formula & symmetry & case & experimental value & method & remark & result \\
\hline
NOSb & P-4, no. 81 & - & - & r2SCAN meta-GGA & - & crystal density 4.375 g/cm³; mean distance to the closest neighbouring atom 1.920 Å; lattice parameter a 5.718 Å; mean Sb-site bond distance (CN = 4) 1.949 Å \\
Br2Se2Zr & C2/m, no. 12 & under biaxial strain of -2.4% in the (001) plane & - & HSE06+D3 & without LO-TO splitting & highest Γ-point phonon frequency 337 cm-1 \\
ZrTiTa4Mo6 & C2/m & at 7.5 GPa & - & DFT (PBEsol) & - & lowest zone-center optical phonon frequency (negative if imaginary) 113.3 cm-1 \\
ordered Cd0.75Hg0.25SbAs0.75P0.25 & R3m, no. 160 & - & - & MACE-MPA-0 (machine-learned potential) & - & elastic constant C44 1.53 GPa; maximum zone-centre vibrational frequency of the computational cell 216.8 cm-1; energy relative to the composition-weighted average of Cd3HgSb4As4 and Cd3HgSb4P4 in their R3m forms 2.288 meV per atom; isotropic Poisson ratio (VRH) 0.395; longitudinal sound velocity vl (polycrystalline) 2.018 km s⁻¹; speed of sound (shear waves, polycrystal) 0.842 km s⁻¹ \\
BaTiO3 & Amm2 & +1.5% shear strain between [001] and [010] & unstrained BaTiO3 (P4mm): smallest direct gap = 3.05 eV (298 K, optical absorption) & MGGAC & - & theoretical minimum direct band gap 3.287 eV \\
BaISe & Immm, no. 71 & - & - & sX-LDA & - & theoretical electronic band gap 2.7 eV \\
1T-HfSe2 & - & shear strain of +4.5% between the [1-100] and [0001] directions & - & r²SCAN+D3(BJ) & without LO-TO splitting & highest Γ-point phonon frequency 222 cm-1 \\
stannite Cu2MnSe4Sn & - & - & - & DFT-LDA & - & D(E) averaged from about 0.2 eV below to about 0.2 eV above EF 0.123 states/eV per atom; degree of spin polarisation around EF 19.24 %; largest local magnetic moment (spin contribution) 4.566 Bohr magnetons \\
Hg2PbSeTe2 & P3m1, no. 156 & - & - & HSE06 hybrid DFT & - & theoretical electronic band gap 0.0 eV \\
CoNi3 & I4/mmm, no. 139 & - & CoNi3 (alloy, Fm-3m): saturation moment per atom = 0.9625 μB (magnetic induction) & AM05 & - & magnetic moment 0.9 Bohr magnetons per atom \\
MoSe8TiW2 & Pmm2, no. 25 & shear strain of +0.75% between the [010] and [100] directions & - & GFN1-xTB (tight binding) & doubtful: it relaxed to a cell whose proportions differ from the given one's by over 8% & theoretical electronic band gap 0.0 eV \\
Heusler FeCo2Sn & Fm-3m & - & - & DFT-LDA & - & D(E) averaged from about 0.2 eV below to about 0.2 eV above EF 1.626 states/eV per atom; average Fermi velocity 1.719 10⁵ m/s; degree of spin polarisation around EF -74.29 %; largest local magnetic moment (spin contribution) 2.618 Bohr magnetons \\
AlMo2Nb2W & Cm, no. 8 & - & - & DFT-LDA & - & D(E) averaged from about 0.4 eV below to about 0.4 eV above EF 0.798 states/eV per atom \\
As3B3Ga2Sb2 & Imm2, no. 44 & at a pressure of 16 GPa & - & HSE12s & - & mean atomic volume 16 A^3/atom \\
ordered Cs0.5K0.5S & Imm2, no. 44 & - & - & DFT-LDA & - & theoretical electronic band gap 1.6 eV \\
C2ClFLa2N4 & Pm, no. 6 & - & - & r2SCAN meta-GGA & doubtful: the cell and its end members may not have kept one structure & energy relative to the composition-weighted average of LaCN2F and LaCN2Cl in their P21/m forms 44.30 meV per atom \\